Calculated properties

As2 Mg1 in I4₁22
functional: r2SCAN meta-GGA
V/N: 24.2 A^3/atom

Al1 C1 O1 Y1 in P6₃mc
functional: SCAN
V/N: 13.3 A^3/atom

Sn3HgPb2S6 in P-31m
functional: PET-MAD-S 1.6 (machine-learned potential)
V/N: 25.0 A^3/atom

Ni2 Si2 Zr1 in I4/mmm
functional: r2SCAN+rVV10
V/N: 13.5 A^3/atom
experimental value: volume 13.61 Å³/atom (diffraction)

Cu1 Ti2 Zr3 in P4/mmm
functional: SOGGA
V/N: 18.5 A^3/atom

MnHgCl2 in C2/m
functional: SevenNet-0 (machine-learned potential)
remark: doubtful: it relaxed to a cell whose proportions differ from the given one's by over 8%
V/N: 31.0 A^3/atom

Bi2 Se2 Te1 in Immm
functional: HSE06+D3(BJ)
V/N: 30.9 A^3/atom
experimental value: Bi2 Se2 Te1 (R-3m): volume 29.43 Å³/atom (diffraction)

Al1 As1 In2 P2 in P3m1, biaxial ε_∥ = -4.5%, (0001) plane
functional: GFN1-xTB (tight binding)
V/N: 23.3 A^3/atom

FeMn2Pt2Ni4 in Immm
functional: r2SCAN meta-GGA
remark: not the ground state; doubtful
V/N: 12.7 A^3/atom

Mo1 O6 W3 in R3
functional: HSE06 hybrid DFT
V/N: 10.4 A^3/atom

tungstic oxide in Pm-3m
functional: CHGNet 0.3.0 (machine-learned potential)
V/N: 14.4 A^3/atom
experimental value: WO3 (P21/c): volume 13.24 Å³/atom (diffraction)

N4 Ti1 Y3 in Cmmm
functional: DFT (PBEsol)
V/N: 12.9 A^3/atom